First-principles data

We ran HSE06@PBE on Ga2InN3 in P3m1, #156 (+3% biaxial strain in the (0001) plane) and found that its computed smallest valence-to-conduction band gap at the same k-point is 1.407 eV.

When GeSi3 in P-6m2, #187 (+0.75% biaxial strain in the (11-20) plane) is calculated with HSE, the computed smallest valence-to-conduction band gap at the same k-point is 1.372 eV.

When Y3C2I in P-3m1 is calculated with r²SCAN, the computed smallest valence-to-conduction band gap at the same k-point is 0.636 eV.

When Sr2Cs2Cl3Br3 in P-4m2, #115 is calculated with HSE06@PBE, the computed smallest valence-to-conduction band gap at the same k-point is 5.827 eV.

We ran HSE06@PBE on ZnMgO2 in R3m, #160 (+1.6% biaxial strain in the (0001) plane, other dimensions held) and found that its computed smallest valence-to-conduction band gap at the same k-point is 3.237 eV. When ZnMgO2 (alloy, P63mc) is measured, the band gap is 4.5 eV (film).

When KTaS3 in R3m (at 2 GPa) is calculated with TPSS, the computed smallest valence-to-conduction band gap at the same k-point is 1.685 eV.

When paraelectric antimony sulphoiodide in Pnma, #62 is calculated with HSE06@PBE, the computed smallest valence-to-conduction band gap at the same k-point is 2.428 eV. When it is measured, the smallest direct gap is 1.88 eV (paraelectric, along c, 298 K, E parallel to c, absorption edge).

When AlScYN3 in P3m1, #156 is calculated with WC, the computed smallest valence-to-conduction band gap at the same k-point is 1.471 eV.

We ran PBE0 on TiSiO4 (titanium orthosilicate) in P2, #3 (+2.25% uniaxial strain along [010], other dimensions held) and found that its computed smallest valence-to-conduction band gap at the same k-point is 6.454 eV.

We ran r²SCAN on AlIn4N5 in I4/mmm, #139 and found that its computed smallest valence-to-conduction band gap at the same k-point is 1.384 eV.

When HfSSe in C2/m, #12 is calculated with HSE06@PBE, the computed smallest valence-to-conduction band gap at the same k-point is 1.232 eV.

When CdBe3S3Se in R3m, #160 (on the lattice of Be3ZnS3Se) is calculated with GGA-PBEsol, the computed smallest valence-to-conduction band gap at the same k-point is 1.413 eV.

When GaInN2 in Pmc21, #26 (+1.5% uniaxial strain along [010]) is calculated with GGA-PBEsol, the computed smallest valence-to-conduction band gap at the same k-point is 0.424 eV. As measured, In0.5Ga0.5N (alloy, wurtzite, P63mc) has a band gap of 1.75 eV (film, 295 K, optical absorption).

We ran GGA-PBEsol on TiSiC2 in P3m1, #156 (+1% biaxial strain in the (0001) plane) and found that its computed smallest valence-to-conduction band gap at the same k-point is 0.840 eV.

When ZnCdTe2 in P3m1, #156 (+0.8% uniaxial strain along [1-100]) is calculated with HSE06@PBE, the computed smallest valence-to-conduction band gap at the same k-point is 1.537 eV.

We ran GGA-PBEsol on ZnMg6O7 in R-3m, #166 (-1.5% biaxial strain in the (10-10) plane) and found that its computed smallest valence-to-conduction band gap at the same k-point is 3.598 eV.